Computed values

When AuRhO2 (space group P63/mmc, hexagonal) is calculated with DFT (r2SCAN), the compression modulus is 189 GPa.
When Ti5C3P2 (space group R-3m, rhombohedral) is calculated with PET-OMAD-S (machine-learned potential), the compression modulus is 195 GPa.
When Cu9Cd2Ge (space group P4/mmm, tetragonal) is calculated with DFT (PBEsol), the compression modulus is 139 GPa.
We ran DFT (r2SCAN) on La3AsS3 (space group P21/m, monoclinic) and found that its compression modulus is 63 GPa.
We ran DFT (PBEsol) on MoSn2 (space group Fddd, orthorhombic) and found that its compression modulus is 130 GPa.
We ran PET-OMAD-S (machine-learned potential) on Ge3Se2Te (space group P2/m, monoclinic) and found that its compression modulus is 61 GPa.
When W2CrMn (space group Fm-3m) (on the lattice of V2CrMn) is calculated with DFT (r2SCAN), the compression modulus is 491 GPa.
When Li4RuO4 (space group I4/m, tetragonal) is calculated with DFT (r2SCAN), the compression modulus is 80 GPa.
When Co3NiAl4 (space group P3m1, trigonal) is calculated with r²SCAN+rVV10, the compression modulus is 133 GPa.
We ran DFT (r2SCAN) on Nb4C3P (space group R-3m, rhombohedral) and found that its compression modulus is 260 GPa.
We ran DFT (r2SCAN) on SrPdIrAl5 (space group Imm2, orthorhombic) and found that its compression modulus is 79 GPa.
When ScRh4Al3 (space group R-3m, rhombohedral) is calculated with DFT (PBEsol), the compression modulus is 195 GPa.
We ran DFT (PBEsol) on Y2InAlN4 (space group C2/m, monoclinic) and found that its compression modulus is 182 GPa.
When MgY3Ga2 (space group P4/mmm) is calculated with DFT (r2SCAN), the compression modulus is 59 GPa.
When Nb2MnFeIr2Al2 (space group P-4m2) is calculated with DFT (r2SCAN), the compression modulus is 228 GPa.
When barium molybdate (space group I41/a, tetragonal) (P = 16 GPa) is calculated with PET-MAD-S 1.6 (machine-learned potential), the compression modulus is 122 GPa. In experiments on BaMoO4 (scheelite, I41/a), the bulk modulus is 56 GPa (high-pressure synchrotron powder X-ray diffraction).
We ran EAM (force field) on Pd2Cu5 (space group C2/c, monoclinic) and found that its compression modulus is 132 GPa.
When NS2 (space group Im-3, cubic) is calculated with rev-vdW-DF2, the compression modulus is 15 GPa.
When NiIr7 (space group I4/mmm) is calculated with SG4, the compression modulus is 372 GPa.
When carbon ditelluride (space group Cmce, orthorhombic) (P = 4 GPa) is calculated with HSE06+D3(BJ), the compression modulus is 21 GPa.
We ran SevenNet-0 (machine-learned potential) on VCoGe2 (space group P4/nmm, tetragonal) (remark: doubtful: it relaxed to a cell whose proportions differ from the given one's by over 8%) and found that its compression modulus is 135 GPa.
When AgAu2InSn2 (space group P-4m2) is calculated with SevenNet-0 (machine-learned potential), the compression modulus is 58 GPa.
We ran hybrid DFT (HSE06) on calcium hexaboride (space group Pm-3m, cubic) and found that its compression modulus is 156 GPa. In the lab, it shows a bulk modulus of 170 GPa (powder, synchrotron XRD in a diamond anvil cell at room temperature).
We ran DFT (PBEsol) on Cs2SI2Br4 (space group I4/mmm) and found that its compression modulus is 12 GPa.
We ran MACE-MPA-0 (machine-learned potential) on Ag5Pt2 (space group I4/mmm, tetragonal) and found that its compression modulus is 109 GPa.
We ran PET-MAD-S 1.6 (machine-learned potential) on K5HF4 (space group R-3m, rhombohedral) and found that its compression modulus is 29 GPa.
When La4Os4AlGa (space group C2, monoclinic) is calculated with PET-OMat-S (machine-learned potential), the compression modulus is 91 GPa.
We ran PET-MAD-S 1.6 (machine-learned potential) on La6ZnCuAl6Si4 (space group P-62m, hexagonal) and found that its compression modulus is 65 GPa.
We ran DFT (PBEsol) on SrCu4Ge3 (space group P4/mmm, tetragonal) (in the SrAg4Ge3 lattice) and found that its compression modulus is 22 GPa.
We ran SevenNet-0 (machine-learned potential) on ErPtO2 (space group R-3m, rhombohedral) and found that its compression modulus is 105 GPa.
We ran DFT (PBEsol) on ScNiCuAl (space group P-3m1, trigonal) and found that its compression modulus is 123 GPa.
When Ta4V6PbSi (space group P-3m1) is calculated with PET-OMat-S (machine-learned potential), the compression modulus is 178 GPa.